Simulation summary

Formula & Space group & observed & Functional & Result \\
\hline
PbSnSi2Ge4 & Fmm2, no. 42 & - & GGA-PBEsol & crystal density 5.493 g/cm3; ⟨dNN⟩ 2.503 Å; unit-cell parameter a 8.259 Å; unit-cell parameter b 8.322 Å; cell parameter along the c axis 11.84 Å; mean interatomic distance between tin and its 4 nearest neighbouring atoms 2.592 Å \\
Ga3Au2Pt & C2, no. 5 & - & GGA-PBEsol & crystal density 12.59 g/cm3; ⟨dNN⟩ 2.572 Å; unit-cell parameter a 7.122 Å; unit-cell parameter b 5.924 Å; cell parameter along the c axis 4.995 Å; lattice angle β of the conventional cell 91.87 deg \\
Zr5HfSi2O16 & I-4m2, no. 119 & - & r²SCAN & crystal density 6.205 g/cm3; ⟨dNN⟩ 1.898 Å; unit-cell parameter a 7.107 Å; cell parameter along the c axis 10.03 Å; mean interatomic distance between zirconium and its 4 nearest neighbouring atoms 2.069 Å; mean interatomic distance between hafnium and its 4 nearest neighbouring atoms 2.048 Å \\
GaB3P4 & P-43m & - & GGA-PBEsol & crystal density 3.461 g/cm3; ⟨dNN⟩ 2.044 Å; unit-cell parameter a 4.769 Å; mean interatomic distance between gallium and its 4 nearest neighbouring atoms 2.214 Å; mean interatomic distance between boron and its 4 nearest neighbouring atoms 2.020 Å \\
Zn3CdMg2O6 & C2, no. 5 & - & GGA-PBE & crystal density 4.851 g/cm3; ⟨dNN⟩ 2.006 Å; unit-cell parameter a 10.42 Å; unit-cell parameter b 4.720 Å; cell parameter along the c axis 6.623 Å; lattice angle β of the conventional cell 107.7 deg \\
MnP-type platinum monogermanide & Pnma, no. 62 & a = 5.732, b = 3.701, c = 6.088 Å (diffraction, on the paper's own axes) & GGA-PBEsol & crystal density 13.74 g/cm3; ⟨dNN⟩ 2.487 Å; unit-cell parameter a 5.745 Å; unit-cell parameter b 3.701 Å; cell parameter along the c axis 6.086 Å; mean interatomic distance between germanium and its 8 nearest neighbouring atoms 2.690 Å \\
HfW3O8 & P1 & - & GGA-PBE & crystal density 11.01 g/cm3; ⟨dNN⟩ 2.048 Å; unit-cell parameter a 4.800 Å; unit-cell parameter b 5.003 Å; cell parameter along the c axis 5.551 Å; mean interatomic distance between hafnium and its 7 nearest neighbouring atoms 2.136 Å \\
IrAg2Mn9N3 & P-3m1, no. 164 & - & GGA-PBE & crystal density 8.340 g/cm3; ⟨dNN⟩ 2.144 Å; unit-cell parameter a 5.617 Å; cell parameter along the c axis 6.882 Å; mean interatomic distance between iridium and its 12 nearest neighbouring atoms 2.778 Å; mean interatomic distance between silver and its 12 nearest neighbouring atoms 2.826 Å \\
ZrHf2GeSi2N8 & C2, no. 5 & - & GGA-PBEsol & crystal density 6.841 g/cm3; ⟨dNN⟩ 1.815 Å; unit-cell parameter a 9.371 Å; unit-cell parameter b 7.425 Å; cell parameter along the c axis 6.611 Å; lattice angle β of the conventional cell 133.4 deg \\
CuAu-ordered GaInP2 & P-4m2, no. 115 & - & GGA-PBEsol & crystal density 4.529 g/cm3; ⟨dNN⟩ 2.416 Å; mean interatomic distance between indium and its 4 nearest neighbouring atoms 2.520 Å; mean interatomic distance between gallium and its 4 nearest neighbouring atoms 2.381 Å \\
ScAl2Ga3As6 & P31m & - & GGA-PBEsol & crystal density 4.434 g/cm3; ⟨dNN⟩ 2.464 Å; unit-cell parameter a 7.036 Å; cell parameter along the c axis 6.618 Å; mean interatomic distance between aluminum and its 4 nearest neighbouring atoms 2.442 Å; mean interatomic distance between scandium and its 4 nearest neighbouring atoms 2.609 Å \\
InAlGa6N8 & Pm, no. 6 & - & GGA-PBE & crystal density 5.760 g/cm3; ⟨dNN⟩ 1.959 Å; unit-cell parameter a 5.283 Å; unit-cell parameter b 3.246 Å; cell parameter along the c axis 11.30 Å; lattice angle β of the conventional cell 90.05 deg \\
In2AlGaO6 & R3 & - & GGA-PBE & crystal density 6.227 g/cm3; ⟨dNN⟩ 1.996 Å; mean interatomic distance between aluminum and its 6 nearest neighbouring atoms 1.966 Å; mean interatomic distance between gallium and its 6 nearest neighbouring atoms 2.062 Å \\
SnRbCsBr3I3 & C2, no. 5 & - & GGA-PBEsol & crystal density 4.557 g/cm3; ⟨dNN⟩ 2.991 Å; unit-cell parameter a 11.07 Å; unit-cell parameter b 11.29 Å; cell parameter along the c axis 7.833 Å; lattice angle β of the conventional cell 134.5 deg \\
Si3Ge9N16 & P1, no. 1 & - & LDA & crystal density 4.890 g/cm3; ⟨dNN⟩ 1.769 Å; unit-cell parameter a 5.819 Å; unit-cell parameter b 8.048 Å; cell parameter along the c axis 8.048 Å; mean interatomic distance between germanium and its 4 nearest neighbouring atoms 1.827 Å \\
Al2InAs2P & P3m1, no. 156 & - & GGA-PBEsol & crystal density 4.088 g/cm3; ⟨dNN⟩ 2.458 Å; unit-cell parameter a 4.047 Å; cell parameter along the c axis 20.03 Å; mean interatomic distance between arsenic and its 4 nearest neighbouring atoms 2.511 Å; mean interatomic distance between phosphorus and its 4 nearest neighbouring atoms 2.445 Å \\
AlGa3N2AsP & Cm, no. 8 & - & LDA & crystal density 5.008 g/cm3; ⟨dNN⟩ 2.069 Å; unit-cell parameter a 7.051 Å; unit-cell parameter b 7.017 Å; cell parameter along the c axis 4.961 Å; lattice angle β of the conventional cell 90.07 deg \\
GePb3C3Sn & Cm, no. 8 & - & GGA-PBEsol & crystal density 8.648 g/cm3; ⟨dNN⟩ 2.284 Å; unit-cell parameter a 7.793 Å; unit-cell parameter b 7.734 Å; cell parameter along the c axis 6.635 Å; lattice angle β of the conventional cell 125.4 deg \\
CdBrCl & Pmm2, no. 25 & - & PBE+D3(BJ) & crystal density 4.075 g/cm3; ⟨dNN⟩ 2.541 Å; mean interatomic distance between chlorine and its 2 nearest neighbouring atoms 2.502 Å; mean interatomic distance between bromine and its 2 nearest neighbouring atoms 2.618 Å \\
ZrHfSi2O8 & I-4m2, no. 119 & - & GGA-PBEsol & crystal density 5.767 g/cm3; ⟨dNN⟩ 1.720 Å; unit-cell parameter a 6.608 Å; cell parameter along the c axis 5.986 Å; mean interatomic distance between hafnium and its 8 nearest neighbouring atoms 2.187 Å; mean interatomic distance between zirconium and its 8 nearest neighbouring atoms 2.192 Å \\
Cd4Hg4Se4Te3S & Imm2, no. 44 & - & GGA-PBE & crystal density 6.409 g/cm3; ⟨dNN⟩ 2.700 Å; unit-cell parameter a 8.987 Å; unit-cell parameter b 9.007 Å; cell parameter along the c axis 12.69 Å; mean interatomic distance between tellurium and its 4 nearest neighbouring atoms 2.833 Å \\
ScZrHf2Si2Ge2 & Pm, no. 6 & - & GGA-PBEsol & crystal density 8.226 g/cm3; ⟨dNN⟩ 2.611 Å; mean interatomic distance between zirconium and its 7 nearest neighbouring atoms 2.785 Å; mean interatomic distance between scandium and its 7 nearest neighbouring atoms 2.783 Å \\
Sn3Ge4Si2C & Cm, no. 8 & - & GGA-PBE & crystal density 5.037 g/cm3; ⟨dNN⟩ 2.367 Å; unit-cell parameter a 13.28 Å; unit-cell parameter b 4.061 Å; cell parameter along the c axis 9.971 Å; lattice angle β of the conventional cell 118.7 deg \\
Cd2MgTeS2 & Cc, no. 9 & - & r²SCAN & crystal density 4.453 g/cm3; ⟨dNN⟩ 2.549 Å; unit-cell parameter a 7.365 Å; unit-cell parameter b 12.85 Å; cell parameter along the c axis 7.354 Å; lattice angle β of the conventional cell 109.2 deg \\
SnCN2H5IBr2 & Pm & - & LDA & crystal density 3.514 g/cm3; ⟨dNN⟩ 1.588 Å; unit-cell parameter a 5.807 Å; unit-cell parameter b 5.934 Å; cell parameter along the c axis 6.194 Å; lattice angle β of the conventional cell 94.06 deg \\
SnGeTi2O8 & Pmmm & - & GGA-PBEsol & crystal density 5.418 g/cm3; ⟨dNN⟩ 1.946 Å; unit-cell parameter a 2.983 Å; unit-cell parameter b 6.526 Å; cell parameter along the c axis 6.536 Å; mean interatomic distance between germanium and its 6 nearest neighbouring atoms 1.932 Å \\
Hf3CN2 & Immm, no. 71 & - & GGA-PBE & crystal density 13.31 g/cm3; ⟨dNN⟩ 2.276 Å; unit-cell parameter a 3.237 Å; unit-cell parameter b 4.567 Å; cell parameter along the c axis 9.713 Å; mean interatomic distance between nitrogen and its 6 nearest neighbouring atoms 2.294 Å \\
FeCo2NiB2 & Cm & - & GGA-PBEsol & crystal density 8.287 g/cm3; ⟨dNN⟩ 2.101 Å; unit-cell parameter a 6.929 Å; unit-cell parameter b 4.172 Å; cell parameter along the c axis 4.938 Å; lattice angle β of the conventional cell 134.5 deg \\
Si8Ge7C & Pm, no. 6 & - & GGA-PBE & crystal density 3.767 g/cm3; ⟨dNN⟩ 2.284 Å; unit-cell parameter a 6.692 Å; unit-cell parameter b 3.875 Å; cell parameter along the c axis 12.67 Å; lattice angle β of the conventional cell 90.23 deg \\
Ir3CaSrO8 & R3m, no. 160 & - & GGA-PBEsol & crystal density 7.959 g/cm3; ⟨dNN⟩ 2.057 Å; unit-cell parameter a 6.300 Å; cell parameter along the c axis 15.16 Å; mean interatomic distance between calcium and its 6 nearest neighbouring atoms 2.365 Å; mean interatomic distance between strontium and its 6 nearest neighbouring atoms 2.441 Å \\
Sn3GeF8 & C2, no. 5 & - & GGA-PBEsol & crystal density 4.752 g/cm3; ⟨dNN⟩ 2.068 Å; unit-cell parameter a 7.012 Å; unit-cell parameter b 7.131 Å; cell parameter along the c axis 8.123 Å; lattice angle β of the conventional cell 92.15 deg \\
AlTiO3 & R3c, no. 161 & - & GGA-PBEsol & crystal density 4.306 g/cm3; ⟨dNN⟩ 1.899 Å; unit-cell parameter a 4.962 Å; cell parameter along the c axis 13.33 Å; mean interatomic distance between aluminum and its 6 nearest neighbouring atoms 1.932 Å; mean interatomic distance between titanium and its 6 nearest neighbouring atoms 2.042 Å \\